Simulation summary

tetragonal PZT 50/50 (P4mm)
functional: PBEsol
lattice constant a: 5.629 Å
lattice constant c: 4.272 Å
density: 7.966 g/cm³
mean distance to the nearest neighbour: 2.035 Å
mean distance from Pb to its 8 nearest neighbours: 2.689 Å

monoclinic In2GaAlN4 (Pm), Al-site Mg (Mg(Al)), substitution level 1/4
functional: PBE
lattice constant a: 5.553 Å
lattice constant b: 3.382 Å
lattice constant c: 5.848 Å
mean distance from the doped site to its 4 nearest neighbours: 2.139 Å
change in volume per atom: 1.171 %

pyrite-type ZnSe2 (Pa-3), Sb substituting for Se, 1 in 16
functional: PBEsol
lattice constant a: 6.268 Å
mean distance from the doped site to its 4 nearest neighbours: 2.629 Å
change in volume per atom: 1.508 %

monoclinic silicon (C2/m)
functional: PBEsol
lattice constant a: 13.81 Å
lattice constant b: 3.849 Å
lattice constant c: 6.330 Å
density: 2.232 g/cm³
mean distance to the nearest neighbour: 2.339 Å
β of the conventional cell: 96.73 °
lab value: Si (diamond type, Fd-3m): density = 2.33 g/cm³

tetragonal Co2HfSi2 (I4/mmm), Hf-site Sc (Sc(Hf)), biaxially strained by -1.5% in the ordered crystal's own (001) plane, 1 out of 5
functional: PBE
lattice constant a: 3.680 Å
lattice constant c: 9.709 Å
mean distance from the doped site to its 16 nearest neighbours: 2.952 Å
change in volume per atom: 0.090 %

trigonal In6P3SbAs2 (P31m)
functional: PBEsol
lattice constant a: 7.396 Å
lattice constant c: 7.031 Å

monoclinic Bi2Sb2Se3Te3 (Cm)
functional: PBE
lattice constant a: 21.27 Å
lattice constant b: 4.258 Å
lattice constant c: 7.371 Å
density: 6.418 g/cm³
mean distance to the nearest neighbour: 2.935 Å
β of the conventional cell: 96.79 °

cubic lithium barium hydride (Pm-3m)
functional: PBEsol
lattice constant a: 3.947 Å
density: 3.979 g/cm³
mean distance to the nearest neighbour: 2.137 Å
mean distance from Ba to its 12 nearest neighbours: 2.791 Å
lab value: a = 4.023 Å (cubic inverse perovskite, powder, diffraction), density = 3.756 g/cm³ (perovskite, X-ray powder diffraction)